hexagonal YRh3Ga2 in P6/mmm by PET-OMAD-S (machine-learned potential) -> G_VRH 75.49 GPa, Hill-averaged Young's modulus 195.1 GPa, C11 239.1 GPa, C12 83.83 GPa, C13 123.3 GPa, C33 290.4 GPa
rhombohedral CdHg3S3Se in R3m by r2SCAN50+SOC -> calculated band gap 2.43 eV
CdSbAs in P3m1 by rev-vdW-DF2 -> K0 39 GPa
cubic Ti3InN in Pm-3m, (001) in-plane biaxial strain of +1% by DFT (LDA) -> lowest optical phonon frequency at Γ (imaginary shown as negative) 166.4 1/cm
trigonal Co4S3OCl4 in P3m1 by rVV10 (remark: without LO-TO splitting) -> ω_max(Γ) 497 1/cm
tetragonal RuPd2NiGe2 in P-4m2, +1.5% [001] uniaxial strain by r2SCAN+rVV10 -> cell volume per atom 14.3 Å^3/atom
Ti3PtCo2 in P4/mmm by DFT (LDA) -> DOS near EF (about ±0.2 eV) 1.310 states/eV per atom, maximum site-projected spin moment 0.000 μB
rhombohedral Zn2Hg2STe3 in R3m by MACE-MPA-0 (machine-learned potential) -> enthalpy of formation -0.33 eV per atom
monoclinic Cs4H4S2TeSe in Cm by r2SCAN+D3(BJ) (remark: doubtful) -> direction-averaged hole mass mh (harmonic mean) 1.135 m₀
Sc2GaAlN4 in C2/m by MS0 -> enthalpy of formation -1.32 eV per atom
cubic RbKNaAs in F-43m by PBE0 -> cell volume per atom 30.3 Å^3/atom
tetragonal CaPdNiP2 in I-4m2, +3.6% strain along the [001] axis, no transverse cell relaxation by mTASK -> DOS near EF (about ±0.2 eV) 0.428 states/eV per atom
2H-copper aluminum oxide in P6_3/mmc, (11-20) in-plane biaxial strain of -2.4% by DFT-PBEsol -> E_strained − E_unstrained 18.24 meV per atom, average of the two in-plane principal stresses (tension taken as positive) -12.73 GPa
orthorhombic AgAuSn8 in C222, biaxially strained by +2% in the (100) plane, cell otherwise fixed by PET-OMat-S (machine-learned potential) (remark: without LO-TO splitting) -> ω_max(Γ) 119 1/cm
orthorhombic TiCu in Cmmm by DFT-HSE06 -> DOS near EF (about ±0.4 eV) 0.728 states/eV per atom
rhombohedral NaSbTe2 in R3m by r2SCAN+D4 -> calculated band gap 0.73 eV; vs experiment: NaSbTe2 (alloy, Fm-3m): band gap 0.47 eV